## trigonal ZnSiN2 [P3m1], at 6 GPa
DFT-LDA results
calculated smallest direct gap: 1.162 eV

## hexagonal Zr3NbN4 [P-6m2]
PET-OMAD-S (machine-learned potential) results
volume: 11.4 Å³ per atom

## orthorhombic MgZn3S4 [Pmm2], (001) biaxial strain, ε = +2%
HSE06@PBE results
calculated band gap: 3.21 eV
experimental value: Zn0.75Mg0.25S (alloy, P63mc): band gap = 3.95 eV (film, 300 K, optical transmission)

## RbLiS [P63/mmc]
r²SCAN results
volume: 25.2 Å³ per atom
experimental value: RbLiS (P4/nmm): volume = 23.67 Å³/atom (diffraction)

## orthorhombic Mo5B6 [Cmmm]
SevenNet-0 (machine-learned potential) results
shear modulus (Hill average): 52.83 GPa
Young's modulus (Hill average): 148.5 GPa
Poisson's ratio (Hill average): 0.405
longitudinal speed of sound in a polycrystal: 6.379 km/s
transverse speed of sound in a polycrystal: 2.547 km/s
elastic Debye temperature: 397.4 K

## monoclinic ZrSnHf2Si2O12 [C2], uniaxial strain ∥ [010]: -1%
GGA-PBE results
remark: doubtful
hole mass (harmonic mean over directions): 3.073 m_e

## InGa3Al2N6 [Pm], +1% uniaxial strain along [010]
HSE06@PBE results
calculated band gap: 2.70 eV

## trigonal Zr5HfCN5 [P3m1], uniaxial strain ∥ [1-100]: +3%
GGA-PBEsol results
density of states within about 0.4 eV of the Fermi level: 0.297 states/eV per atom
energy relative to the unstrained cell: 11.94 meV/atom
uniaxial stress, positive in tension: 11.11 GPa

## L12 Ni3Pt [Pm-3m]
GGA-PBEsol results
density of states within about 0.2 eV of the Fermi level: 1.649 states/eV per atom
mean Fermi velocity: 2.557 10⁵ m/s
spin polarisation near the Fermi level: -61.10 %
largest spin moment on one atom: 0.640 μB
Drude plasma energy (mean over directions): 6.577 eV
resistivity times mean free path, ρλ (mean over directions): 4.455 10⁻¹⁶ Ω m²

## orthorhombic Ga4P2AsSb [Pmm2], (100) biaxial strain, ε = -1%
SevenNet-0+D3(BJ) (machine-learned potential) results
energy relative to the unstrained cell: 1.610 meV/atom
mean in-plane stress, positive in tension: -1.153 GPa

## TaNb3As2P2 [Cm]
DFT-LDA results
remark: doubtful: it includes the strain energy of another functional's geometry
formation energy: -0.89 eV per atom

## cubic CoCu [Fd-3m]
GGA-PBEsol results
volume: 11.0 Å³ per atom

## hexagonal close-packed Rh, uniaxial strain ∥ [11-20]: +1.6%
PET-OMat-S (machine-learned potential) results
energy relative to the unstrained cell: 3.418 meV/atom
uniaxial stress, positive in tension: 4.690 GPa

## InS [P63/mmc]
r²SCAN+D3(BJ) results
volume: 26.5 Å³ per atom
experimental value: InS (Pnnm): volume = 23.29 Å³/atom (diffraction)

## BaCa3O4 [C2/m], -2.25% biaxial strain in the (010) plane
rigid-ion Morse (force field) results
volume: 14.8 Å³ per atom

## hexagonal Ge2SiC [P-6m2], at 1.5 GPa
HSEsol results
calculated band gap: 0.00 eV